{"formula": "magnesium zinc oxide MgZnO2", "sg": "Pmc2_1", "case": "+3% uniaxial strain parallel to [100]", "xc": "PBEsol", "cell volume per atom [Å³/atom]": 11.9}
{"formula": "zinc scandium lead oxide ZnSc2PbO6", "sg": "P-6m2", "xc": "r2SCAN", "cell volume per atom [Å³/atom]": 12.6}
{"formula": "Cd8SSeTe6", "sg": "Pmm2", "case": "+1% biaxial strain in the (100) plane", "xc": "Stillinger-Weber (force field)", "cell volume per atom [Å³/atom]": 32.3}
{"formula": "Cd5Zn3S7Se", "sg": "R3m", "xc": "PET-MAD-S 1.6 (machine-learned potential)", "cell volume per atom [Å³/atom]": 23.5}
{"formula": "Be2Os intermetallic", "sg": "P6_3/mmc", "xc": "PBEsol", "cell volume per atom [Å³/atom]": 9.5}
{"formula": "Nb2HfSi6", "sg": "C222", "xc": "r2SCAN", "cell volume per atom [Å³/atom]": 15.0}
{"formula": "titanium molybdenum silicide Ti3MoSi8", "sg": "P2/m", "xc": "PET-OMAD-S (machine-learned potential)", "cell volume per atom [Å³/atom]": 13.7}
{"formula": "ferroelectric lithium tantalate", "sg": "R3c", "case": "under biaxial strain of +1% in the (0001) plane", "experiment": "unstrained LiTaO3 (R3c): volume 10.57 Å³/atom (293 K, diffraction)", "xc": "PBE", "cell volume per atom [Å³/atom]": 11.0}